1. orthorhombic NbTaW2 (Cmm2): PET-OMat-S (machine-learned potential) K_0 229 GPa
2. β-CSi, -2% [110] uniaxial strain: PBEsol K_0 234 GPa [experiment: unstrained CSi (cubic, F-43m): bulk modulus = 210 GPa (293 K, polycrystal average from single-crystal data)]
3. tetragonal AgSn3 (I4/mmm): PET-OMat-S (machine-learned potential) K_0 55 GPa
4. GaP: PBEsol K_0 85 GPa [experiment: bulk modulus = 89.3 GPa]
5. tetragonal MgO2Zn (P4/mmm): PET-OMAD-S (machine-learned potential) K_0 176 GPa
6. rock-salt SrS (Fm-3m), +2.4% biaxial strain in the (001) plane: PBEsol K_0 44 GPa [experiment: unstrained SrS (Fm-3m): bulk modulus = 58 GPa]
7. tetragonal AuLaSb2 (P4/nmm): PET-OMAD-S (machine-learned potential) K_0 69 GPa
8. trigonal B2NP (P3m1), under +5.4% shear between [11-20] and [1-100]: PBEsol K_0 212 GPa
9. hexagonal BeSiTi (P6_3/mmc): PBEsol K_0 143 GPa
10. tetragonal As3In4Sb (I-42m): PET-OMAD-S (machine-learned potential) K_0 51 GPa
11. rhombohedral GaNi (R-3m): PBEsol K_0 177 GPa
12. tetragonal As2Ga2InSb (I-4m2): PBEsol K_0 58 GPa
13. Mg5Cd (P-62m): PET-OMAD-S (machine-learned potential) K_0 39 GPa
14. cubic Cl6Cs2Ge (Fm-3m): PBEsol K_0 12 GPa
15. tetragonal InPS4 (I-4): PBEsol K_0 21 GPa
16. ε-FeSi (P2_13): PBEsol K_0 240 GPa [experiment: bulk modulus = 172 GPa (B20, powder, X-ray diffraction in multianvil apparatus)]
17. tetragonal AsFe2Nb2Sb (P-4m2): PBEsol K_0 194 GPa
18. AlAs, (001) in-plane biaxial strain of -2.25%: PBEsol K_0 79 GPa [experiment: unstrained AlAs (zincblende, F-43m): bulk modulus = 74.4 GPa]
19. MgZnTe2 (P-4m2), -1.5% biaxial strain in the (001) plane: PBEsol K_0 46 GPa
20. B2 BrCs: PBEsol K_0 16 GPa [experiment: bulk modulus = 15.9 GPa (single crystal, 293 K, from single-crystal elastic constants)]
21. B2 CdSc (Pm-3m): r2SCAN K_0 73 GPa
22. hexagonal CdS (P6_3/mmc): PBEsol K_0 83 GPa [experiment: CdS (hexagonal, P63mc): bulk modulus = 59 GPa (293 K, polycrystal average from single-crystal data)]
23. AgCuSn2 (P-3m1): r2SCAN K_0 74 GPa
24. zinc blende BeSe, +2.4% [110] uniaxial strain: PBEsol K_0 76 GPa [experiment: unstrained BeSe (zincblende, F-43m): bulk modulus = 92 GPa]